Computed values

Q: What does PBEsol give for MnNi3O4 (P2/m) (-1% biaxial strain in the (001) plane)?
A: The lattice constant a is 2.944 Å, the lattice constant b is 5.813 Å, the lattice constant c is 4.203 Å, the density is 6.810 g/cm³, the mean distance to the nearest neighbour is 2.062 Å and the shortest distance from O to its first shell of neighbours is 2.055 Å.

In the lab, CeIr5 (P6/mmm) at ambient pressure shows a = 5.282, c = 4.328 Å (diffraction).
Q: What does r2SCAN give for CeIr$_5$ (No. 191) (at a pressure of 10 GPa)?
A: The lattice constant a is 5.190 Å, the lattice constant c is 4.298 Å, the density is 18.23 g/cm³, the mean distance to the nearest neighbour is 2.670 Å, the shortest distance from Ir to its first shell of neighbours is 2.595 Å and the longest distance from Ir to its first shell of neighbours is 2.620 Å.

Task: estimate the PBE result for CdIn$_2$Se$_2$Te$_2$ (No. 5) (-1.5% strain applied along the [100] axis).
Answer: lattice constant a 8.523 Å, lattice constant b 12.24 Å, lattice constant c 6.151 Å, density 5.373 g/cm³, mean distance to the nearest neighbour 2.703 Å and shortest distance from Te to its first shell of neighbours 2.816 Å

Q: What does PBE+D3(BJ) give for ordered W$_{0.25}$Mo$_{0.75}$S$_2$ (No. 25) (biaxial ε$_∥$ = +3%, (010) plane)?
A: The lattice constant a is 3.244 Å, the lattice constant b is 11.97 Å, the lattice constant c is 5.620 Å, the density is 5.541 g/cm³, the mean distance to the nearest neighbour is 2.421 Å and the shortest distance from W to its first shell of neighbours is 2.417 Å.

In experiments on unstrained Mo3P (tetragonal, I-42m), the density is 9.07 g/cm³. In experiments on unstrained Mo3P (α-V3S type, I-42m), a = 9.794, c = 4.827 Å.
Q: What does PBEsol give for Mo3P (I-42m) (-1.5% uniaxial strain along [001])?
A: The lattice constant a is 9.784 Å, the lattice constant c is 4.728 Å, the density is 9.358 g/cm³, the mean distance to the nearest neighbour is 2.448 Å, the shortest distance from P to its first shell of neighbours is 2.427 Å and the longest distance from P to its first shell of neighbours is 2.490 Å.

Q: What does PBEsol give for HfZrO4 (P-4m2) (at 5 GPa)?
A: The lattice constant a is 3.547 Å, the lattice constant c is 5.096 Å, the density is 8.646 g/cm³, the mean distance to the nearest neighbour is 2.066 Å and the mean distance from the Zr site to its 4 nearest neighbours is 2.071 Å.

In experiments on Cs2RbYF6 (Fm-3m), a = 9.625 Å (diffraction).
Q: What does PBE give for Cs$_2$RbYF$_6$ (No. 225)?
A: The lattice constant a is 9.798 Å, the density is 3.913 g/cm³ and the mean distance to the nearest neighbour is 2.494 Å.

Q: What does PBEsol give for Ag$_2$CuSn (No. 31) (biaxial ε$_∥$ = -1.2%, (001) plane)?
A: The lattice constant a is 4.567 Å, the lattice constant b is 4.926 Å, the lattice constant c is 5.916 Å, the density is 9.932 g/cm³, the mean distance to the nearest neighbour is 2.794 Å and the shortest distance from Cu to its first shell of neighbours is 2.802 Å.

In experiments on PdGe (Pnma), a = 5.782, b = 3.481, c = 6.259 Å (diffraction, on the paper's own axes).
Task: estimate the PBE result for MnP-type PdGe (Pnma) (-1.5% uniaxial strain along [001]).
Answer: lattice constant a 5.862 Å, lattice constant b 3.610 Å, lattice constant c 6.252 Å, density 8.988 g/cm³, mean distance to the nearest neighbour 2.519 Å and shortest distance from Ge to its first shell of neighbours 2.519 Å

Measurements on unstrained BiOF (zavaritskite, P4/nmm) find a density of 9 g/cm³ (synthetic).
Q: What does PBEsol give for bismuth oxide fluoride (BiOF) (No. 166) (biaxial ε$_∥$ = -3.6%, (0001) plane)?
A: The lattice constant a is 3.823 Å, the lattice constant c is 21.03 Å, the density is 9.130 g/cm³, the mean distance to the nearest neighbour is 2.356 Å, the shortest distance from Bi to its first shell of neighbours is 2.299 Å and the longest distance from Bi to its first shell of neighbours is 2.849 Å.

Task: estimate the PBE result for TaGeSi (I4mm) (+2% uniaxial strain along [110]).
Answer: lattice constant a 3.378 Å, lattice constant c 8.350 Å, density 9.820 g/cm³, mean distance to the nearest neighbour 2.731 Å, shortest distance from Si to its first shell of neighbours 2.719 Å and longest distance from Si to its first shell of neighbours 2.833 Å

Task: estimate the LDA result for Ga$_3$Al$_2$P$_3$As$_2$ (No. 160).
Answer: lattice constant a 3.888 Å, lattice constant c 47.65 Å, density 4.041 g/cm³ and mean distance to the nearest neighbour 2.366 Å